Computed values

Within r²SCAN+rVV10, orthorhombic indium(II) sulfide is found to have a mean atomic volume of 23.7 Å³ per atom. Experimentally, it has a volume of 23.29 Å³/atom (diffraction).
Within GGA-PBEsol, Sc₃LiO₃N [Pm3̄m] is found to have a bulk modulus K of 191 GPa.
ScCuPbS₃(010) surface [Cmcm] was studied in r²SCAN, where its surface energy γ equals 0.31 J m-2.
WN [Pm-3m] was studied in r²SCAN, where its bulk modulus K equals 374 GPa. When WN (P-6m2) is measured, the bulk modulus is 342 GPa (powder, hydrostatic volume compression).